First-principles data

Si2GeN4 (space group P21/m) | PBEsol | lattice constant a 7.744 Å | lattice parameter b 2.966 Å | c 7.775 Å | mass density 3.955 g cm⁻³ | avg. NN distance rNN 1.749 Å | β (conventional cell) 119.6 degrees
PbFI (space group P4/nmm) | rev-vdW-DF2 | lattice constant a 4.220 Å | c 8.943 Å | mass density 7.363 g cm⁻³ | avg. NN distance rNN 2.834 Å | mean layer spacing 8.943 Å [expt.: a = 4.23, c = 8.77 Å]
MoPt2Si3 (space group Pmc21) | PBEsol | lattice constant a 3.481 Å | lattice parameter b 9.152 Å | c 5.477 Å [expt.: a = 3.484, b = 9.151, c = 5.482 Å (293 K, diffraction, on the paper's own axes)]
A15 Ti3Au, hafnium-on-titanium substitution, 8.33% Hf doping | r2SCAN | lattice constant a 5.119 Å | avg. dopant–NN distance (14 neighbors) 2.996 Å | relative change in volume per atom 1.846 %
SnGe2SeTe2 (space group Cm) | r2SCAN | lattice constant a 7.864 Å | lattice parameter b 4.205 Å | c 10.31 Å
GaAl2N3 (space group R3) | PBE | lattice constant a 5.467 Å | c 15.31 Å
InGa2As3 (space group P1) | LDA | lattice constant a 4.068 Å | lattice parameter b 7.063 Å | c 10.77 Å
NiAs-type magnesium sulfide, manganese-on-magnesium substitution, substitution level 1/18 | PBEsol | lattice constant a 3.624 Å | c 6.119 Å | avg. dopant–NN distance (6 neighbors) 2.577 Å | relative change in volume per atom -0.267 %
ordered Sn0.125Si0.375Ge0.5 (space group C2), boron-on-silicon substitution (site 3 of 3), substitution level 1/12 | PBEsol | lattice constant a 7.952 Å | lattice parameter b 22.50 Å | c 5.603 Å | avg. dopant–NN distance (4 neighbors) 2.120 Å | relative change in volume per atom -2.708 %
In2Ga2As3Sb (space group R3m), Sn substituting for Ga (next to 3 As and 1 Sb), 25% Sn | PBE | lattice constant a 4.379 Å | c 42.71 Å | avg. dopant–NN distance (4 neighbors) 2.767 Å | relative change in volume per atom 4.481 %
ordered In0.125Ga0.875As (space group P1), selenium-on-arsenic substitution (site 5 of 8), substitution level 1/16 | PBEsol | lattice constant a 4.066 Å | lattice parameter b 7.762 Å | c 12.56 Å | avg. dopant–NN distance (4 neighbors) 2.590 Å | relative change in volume per atom 0.987 %
ordered Sc0.5Al0.5N (space group P3m1), silicon-on-aluminum substitution (site 2 of 3), 11.1% Si doping | PBEsol | lattice constant a 3.290 Å | c 15.59 Å | avg. dopant–NN distance (4 neighbors) 1.807 Å | relative change in volume per atom -0.514 %